Task: estimate the rev-vdW-DF2 result for CoCl₂ [P3̄m1].
Answer: bulk elastic modulus 27 GPa
Experiment gives CoCl2 (R-3m) a bulk modulus of 22.9 GPa.

Q: What does vdW-DF-C09 give for Al₃S₄ [Fd3̄m]?
A: The bulk elastic modulus is 87 GPa.

Task: estimate the DFT (LDA) result for PbSnSSe [R3m].
Answer: bulk elastic modulus 61 GPa

Task: estimate the Stillinger-Weber (force field) result for Hg7Se2Te5 [R3m].
Answer: bulk elastic modulus 45 GPa

Task: estimate the GFN1-xTB (tight binding) result for SiGe3 [P-4m2].
Answer: bulk elastic modulus 73 GPa

Task: estimate the PET-OMAD-S (machine-learned potential) result for Hf3WGe3Si5 [P2].
Answer: bulk elastic modulus 145 GPa

Task: estimate the DFT-PBEsol result for face-centered cubic Pt.
Answer: bulk elastic modulus 285 GPa
When it is measured, the bulk modulus is 278 GPa (compressibility).

Q: What does PET-OMat-S (machine-learned potential) give for Co₂Fe₃Ti [Cmmm]?
A: The bulk elastic modulus is 159 GPa.

Task: estimate the PET-OMat-S (machine-learned potential) result for V₂SrBaO₆ [Fm3̄m].
Answer: bulk elastic modulus 158 GPa

Q: What does WC give for β′-AgZn [Pm-3m]?
A: The bulk elastic modulus is 114 GPa.

Q: What does MACE-MPA-0 (machine-learned potential) give for AlTa₃C₄ [Cmmm]?
A: The bulk elastic modulus is 320 GPa.

Q: What does PET-OMat-S (machine-learned potential) give for ordered AlSb₀.₅As₀.₅ [P3m1]?
A: The bulk elastic modulus is 57 GPa.

Task: estimate the AM05 result for PbMg₂ [Fm3̄m].
Answer: bulk elastic modulus 36 GPa
Measurements on it find a bulk modulus of 38.6 GPa (Voigt average from measured stiffnesses).

Q: What does DFT-PBEsol give for B1 LaN?
A: The bulk elastic modulus is 130 GPa.
As measured, it has a bulk modulus of 135.5 GPa (powder, high-pressure XRD).

Task: estimate the SevenNet-0 (machine-learned potential) result for CuGaCr2Se6 [R3] (remark: doubtful: it relaxed to a cell whose proportions differ from the given one's by over 8%).
Answer: bulk elastic modulus 19 GPa

Q: What does SevenNet-0 (machine-learned potential) give for HfGeO₄ [Pnc2] (remark: doubtful: the cell is unstable against strain in DFT)?
A: The bulk elastic modulus is 171 GPa.
Measurements on HfGeO4 (I41/a) find a bulk modulus of 242 GPa.